First-principles data

1. (102)-oriented Cu<sub>4</sub>CdZnSn<sub>2</sub>S<sub>8</sub> surface (P-42m, No. 111), Cu<sub>2</sub>CdSnS<sub>4</sub>-terminated, with S beneath, from the bulk band edges: r2SCAN ionization energy 5.45 eV
2. (010)-oriented Ag<sub>2</sub>Pd(NO<sub>2</sub>)<sub>4</sub> surface (P2<sub>1</sub>/c, No. 14), Ag-terminated, with O (out of NO<sub>2</sub>), O, NO (out of NO<sub>2</sub>), N, O and Pd beneath, from the bulk band edges: r2SCAN ionization energy 5.16 eV
3. (100)-oriented antimony selenide surface (C2/m, No. 12), Se-terminated, with Sb beneath, from the bulk band edges: r2SCAN+rVV10 ionization energy 5.17 eV; vs experiment: Sb2Se3 (orthorhombic, Pbnm setting, Pnma): ionisation energy = 5.13 eV ((100) face, XPS valence band edge and secondary electron cut-off)
4. (111)-oriented GaSbS<sub>3</sub> surface (Pnma, No. 62), terminated by S (out of GaS), with GaS, SbS, Ga (out of GaS) and S beneath, from the bulk band edges: r2SCAN+rVV10 ionization energy 6.32 eV
5. (001)-oriented Sr<sub>2</sub>CoSbO<sub>6</sub> surface (C2/m, No. 12), terminated by half a plane of Co, with O beneath, from the bulk band edges: r2SCAN+U ionization energy 5.15 eV
6. (010)-oriented Sr<sub>2</sub>AgIrO<sub>6</sub> surface (P-1, No. 2), O-terminated, with O and O beneath, from the bulk band edges: r2SCAN ionization energy 5.37 eV
7. Ba1 F4 O1 Ti1(001) surface (Pbcm, no. 57), terminated by a half-occupied layer of OF2 over BaTiF2, from the bulk band edges: r2SCAN ionization energy 8.40 eV
8. (201)-oriented Sr<sub>2</sub>ZnGe<sub>2</sub>OS<sub>6</sub> surface (P-42<sub>1</sub>m, No. 113), S-terminated, with S beneath, from the bulk band edges: HSE06 ionization energy 7.12 eV